Crystal & Space group & System & Theory & Remark & Result & experiment \\
\hline
CdBeS2 & Pca21 & - & r²SCAN+rVV10 & - & volume per atom 19 Å³/atom & - \\
Mg4TeSe3 & I-42m & - & r²SCAN+rVV10 & - & volume per atom 28 Å³/atom & - \\
Na1 S2 & P2/c & - & r²SCAN+rVV10 & - & volume per atom 25 Å³/atom & Na1 S2 (I-42d): volume 22.62 Å³/atom (diffraction) \\
Ge1 O4 Zr1 & I4$_{1}$/amd & - & r2SCAN meta-GGA & - & bulk modulus 212 GPa & Ge1 O4 Zr1 (I41/a): bulk modulus 238 GPa (high-pressure angle-dispersive powder X-ray diffraction) \\
As12 Hg13 In4 Se36 & C2 & - & r²SCAN+rVV10 & - & density ρ 5.80 g cm⁻³; E$_{hull}$ (compound itself excluded from the hull) 44 meV/atom; cohesive energy 2.58 eV per atom & - \\
Ag1 Mo2 O7 & P2$_{1}$ & - & r²SCAN+U & - & modulus of rigidity (G) 23 GPa; E 58 GPa & - \\
Ru1 S13 Sr1 Th13 & P4/mmm & - & r²SCAN+rVV10 & - & surface energy γ of the lowest-energy face in its most stable termination 0.63 J/m²; WF of the most easily formed facet in its most stable termination 1.48 eV & - \\
Hf1 O4 Ti1 & C2/c & - & HSE06 hybrid DFT & - & computed E$_{gap}$ 4.8 eV & Hf1 O4 Ti1 (orthorhombic, Pbcn): optical gap 3.42 eV (film, annealed, indirect allowed transition, XPS Hf:Ti 0.38:0.62, optical absorption) \\
P1 Zr3 & P4$_{2}$/n & He$_{i}$ & r2SCAN meta-GGA & - & He–host binding energy for a single guest atom -2.44 eV; ΔV on adding one He atom 5.2 Å^3; He-induced change in net cell magnetic moment (one atom added) 0.00 Bohr magnetons & - \\
B5 Na1 Zr2 & R-3m & - & r²SCAN+rVV10 & - & computed E$_{gap}$ 0.0 eV & - \\
Fe2 O9 W2 & Cmmm & - & r2SCAN meta-GGA & - & formation energy from the elements -2.0 eV per atom & - \\
Ba7 Hf4 N1 Nb2 O18 & I4/mmm & - & r2SCAN meta-GGA & - & volume per atom 15 Å³/atom & - \\
Ag1 Fe1 O3 & Pnma & - & r²SCAN+U & - & modulus of rigidity (G) 66 GPa; E 171 GPa & - \\
alpha-AgSO$_{4}$ & C2/c & - & r2SCAN meta-GGA & - & volume per atom 13 Å³/atom & - \\
Be4ZrN4 & I4/m & - & r2SCAN meta-GGA & - & density ρ 4.28 g cm⁻³; cohesive energy 5.67 eV per atom; N(E$_{F}$) 0.022 per eV per atom & - \\
Li16V3S11 & R-3m & - & r²SCAN+rVV10 & - & computed E$_{gap}$ 1.7 eV & - \\
Nb1 Ni3 & P2$_{1}$/m & - & r2SCAN meta-GGA & - & density ρ 9.27 g cm⁻³; E$_{hull}$ (compound itself excluded from the hull) -75 meV/atom; cohesive energy 5.38 eV per atom; N(E$_{F}$) 0.51 per eV per atom & - \\
Ga2 Ge2 O1 Sr2 & P6$_{3}$/mmc & (10-13) surface plane & r²SCAN+rVV10 & may be polar & γ$_{surf}$ 1.2 J/m² & - \\
Al1 Mo1 O5 & C2/c & - & r²SCAN+U & - & net magnetization 0.0 Bohr magnetons per atom & - \\
Ir6BeZnGa4 & P4mm & - & DFT (PBEsol) & - & modulus of rigidity (G) 104 GPa; E 274 GPa & - \\
Hf3 Pt4 Sc1 Sn4 & P-43m & - & r2SCAN meta-GGA & - & density ρ 11.86 g cm⁻³; E$_{hull}$ (compound itself excluded from the hull) 2 meV/atom; cohesive energy 6.00 eV per atom; N(E$_{F}$) 0.43 per eV per atom & - \\
Al1 As3 In2 & Cmc2$_{1}$ & - & r²SCAN+rVV10 & - & bulk modulus 65 GPa & - \\
C8 Sc1 Ta1 Zr6 & Fm-3m & - & r2SCAN meta-GGA & - & net magnetization 0.0 Bohr magnetons per atom & - \\
Cl1 Hf5 O29 Y1 Zr10 & P1 & - & SCAN & - & formation energy from the elements -3.6 eV per atom & - \\
Bi3 K4 O12 Sb1 & R3 & (11-20) surface plane & r2SCAN meta-GGA & may be polar & γ$_{surf}$ 0.9 J/m² & - \\
LiBiTeO6 & P42nm & (210) surface & r²SCAN+rVV10 & from the mean of two faces 0.4 eV apart & ionisation energy I at the semilocal level 7.04 eV; electron affinity χ from a semilocal functional 6.37 eV & - \\
Hf2NbOs4Ga & P4/mmm & - & r2SCAN meta-GGA & - & density ρ 16.58 g cm⁻³; E$_{hull}$ (compound itself excluded from the hull) 45 meV/atom; cohesive energy 7.31 eV per atom; N(E$_{F}$) 0.08 per eV per atom & - \\
Cu1 O3 Ta1 & R-3 & - & r2SCAN meta-GGA & - & formation energy from the elements -2.2 eV per atom & - \\
Ga2 K1 N9 W6 & P-6 & - & r2SCAN meta-GGA & - & modulus of rigidity (G) 97 GPa; E 243 GPa & - \\
Ag1 Bi1 Nb6 & Cmcm & - & r2SCAN meta-GGA & - & net magnetization 0.0 Bohr magnetons per atom & - \\
As26 Ga26 Sb1 Tl1 & F-43m & - & r²SCANh & - & density ρ 5.45 g cm⁻³; E$_{hull}$ (compound itself excluded from the hull) 20 meV/atom & - \\
Al1 Cs4 In3 P8 Si2 & C2 & - & r²SCAN+rVV10 & - & net magnetization 0.0 Bohr magnetons per atom & - \\